Simulation summary

formula, space group, system, theory, remark, result, experiment
rhombohedral ordered In0.5Ga0.5S, "R3m, #160", -, PBE+D3(BJ), -, V/N 24 Å^3/atom, -
orthorhombic Fe3NiO4, "Pmmm, #47", "(001) biaxial strain, ε = -2%", LDA, -, highest spin magnetic moment among all atomic sites 3.619 μB, -
monoclinic ordered W0.5Mo0.5Pt, "Pm, #6", -, PET-MAD-S 1.6 (machine-learned potential), -, softest optical mode frequency at q = 0 (negative if unstable) 83.13 cm^-1, -
orthorhombic ordered Hf0.4Ti0.6N, "Immm, #71", "(010) biaxial strain, ε = -1.5%", PBEsol, -, distance from Hf to its farthest first-shell neighbor 2.209 Å; relative change in the (010) interplanar spacing 0.549 %, -
monoclinic W2Mo5, "C2/m, #12", -, r2SCAN, -, lattice constant a 9.496 Å; length of lattice vector b 4.462 Å; c-axis lattice parameter 5.239 Å; ρ 12.74 g/cm^3; average nearest-neighbor distance 2.732 Å; lattice angle β of the conventional cell 95.70 °, -
orthorhombic Sr2Ru2N3F3, "Fmm2, #42", -, AM05, -, density of states N(E) averaged over approximately E_F ± 0.2 eV 0.192 states/eV per atom, -
orthorhombic ordered GeS0.5Se0.5, "Pmn2_1, #31", "(010)-plane biaxial strain: +1.6%, cell clamped out of plane", LDA, -, hole effective mass m_h* harmonically averaged over directions 0.392 m₀, -
SbBPAs, R3m, -, r2SCAN, -, DOS(E_F) 0.171 states/eV per atom; average band velocity magnitude at E_F 6.477 10⁵ m/s, -
gamma-TiCu, -, -1.5% uniaxial strain parallel to [110], r2SCAN, -, density of states N(E) averaged over approximately E_F ± 0.2 eV 0.582 states/eV per atom; average band velocity magnitude at E_F 3.972 10⁵ m/s; strain energy E_s 1.928 meV atom⁻¹; longitudinal stress in uniaxial tension (+) or compression (−) -2.539 GPa, -
rhombohedral GaAlO3, "R-3, #148", "(10-10) biaxial strain, ε = -2.4%", MACE-MPA-0 (machine-learned potential), -, V/N 9 Å^3/atom, -
WVS2Te2, -, "2D sheet, isotropic in-plane strain of +3%", PBE, -, highest spin magnetic moment among all atomic sites 0.000 μB; strain energy E_s 19.53 meV atom⁻¹; average in-plane stress (tensile positive) 3.143 N/m, -
monoclinic ordered Ge0.25Si0.75O2, "C2/m, #12", "(100) biaxial strain, ε = +1.5%", rigid-ion Morse (force field), -, strain energy E_s 7.018 meV atom⁻¹; mean in-plane stress (negative in compression) 8.556 GPa, -
tetragonal MoP (molybdenum monophosphide), "I4_1md, #109", -, LDA, "doubtful: differences from other cells or methods may come from unequal k-meshes, smearings or other settings", second-order elastic constant C44 113.8 GPa; Poisson's ratio (Voigt–Reuss–Hill average) 0.285; longitudinal sound speed in the polycrystalline material 7.404 km s⁻¹; transverse sound velocity v_t of the polycrystalline aggregate 4.057 km s⁻¹; θ_D from the mean sound velocity 558.3 K, "MoP (hexagonal WC-type, P-6m2): Debye temperature 573 K (single crystal, calorimetric, specific heat)"
epsilon-NbN, P63/mmc, started as P63/mmc, r2SCAN, -, density of states N(E) averaged over approximately E_F ± 0.2 eV 0.515 states/eV per atom; energy per atom referenced to the WC-type structure 255.7 meV atom⁻¹, -
orthorhombic Nb2CN, "Pmmm, #47", P4/mmm atomic arrangement, r2SCAN, -, density of states N(E) averaged over approximately E_F ± 0.4 eV 0.432 states/eV per atom, -
trigonal ordered Sb2Se0.75Te0.25, "P3m1, #156", "(0001)-plane biaxial strain: -3.6%, cell clamped out of plane", PBEsol, doubtful, density of states N(E) averaged over approximately E_F ± 0.4 eV 0.399 states/eV per atom, -